First-principles data

* Na2RbP [Fm-3m, no. 225]: DFT-r2SCAN E_form -0.36 eV per atom
* H3IO2 [P1, no. 1]: PBE+D3 E_form -0.76 eV per atom
* NiO [R3m]: r²SCAN+U E_form -1.20 eV per atom [measured: NiO (Fm-3m): formation enthalpy -239.7 kJ/mol (298 K, Kubaschewski thermochemical tables)]
* Gd3CBr3 [I4132, no. 214]: r²SCAN+rVV10 E_form -1.51 eV per atom
* K2Cs2OF2 [Cmmm, no. 65]: DFT-r2SCAN E_form -2.11 eV per atom
* CrK2Br4 [C2/m, no. 12]: r²SCAN+rVV10 E_form -1.52 eV per atom
* GaCuLi2P2 [I-42d, no. 122]: DFT-r2SCAN E_form -0.56 eV per atom
* RuSi4P4 [P1, no. 1]: DFT-r2SCAN E_form -0.24 eV per atom
* Hf2In3C [P63/mmc]: DFT-r2SCAN E_form -0.45 eV per atom
* CuAgGdI5 [P21, no. 4]: DFT-r2SCAN E_form -0.90 eV per atom
* FeMnB2 [Amm2, no. 38]: DFT-r2SCAN E_form -0.39 eV per atom
* CrCoRbF6 [F-43m, no. 216]: DFT-r2SCAN E_form -2.80 eV per atom
* MoCa2N3 [C2/m, no. 12]: DFT-PBE E_form -0.86 eV per atom
* IrTeCl [R3m]: r²SCAN+D4 E_form -0.45 eV per atom
* TlKBr4 [I41/a, no. 88]: DFT-PBE E_form -0.94 eV per atom
* VCrTe2I [Pnma, no. 62]: r²SCAN+rVV10 E_form -0.53 eV per atom
* WSc2B6 [R-3m, no. 166]: DFT-PBE E_form -0.82 eV per atom
* LuTl2NaF6 [Fm-3m, no. 225]: DFT-r2SCAN E_form -3.11 eV per atom
* Mg2YbAs2 [P-3m1, no. 164]: DFT-r2SCAN E_form -1.12 eV per atom
* Ag2Se [P6222, no. 180]: DFT-r2SCAN E_form -0.03 eV per atom [measured: Ag2Se (P212121): formation enthalpy -38 kJ/mol (298 K)]
* PdSiS [Pca21, no. 29]: DFT-r2SCAN E_form -0.57 eV per atom
* Sr2ZnN2 [I4/mmm]: r²SCAN+rVV10 E_form -0.77 eV per atom
* Cd2AgTlSe4 [Cm, no. 8]: r²SCAN+rVV10 E_form -0.45 eV per atom
* Hf2BCl2 [P-3m1, no. 164]: r²SCAN+rVV10 E_form -1.62 eV per atom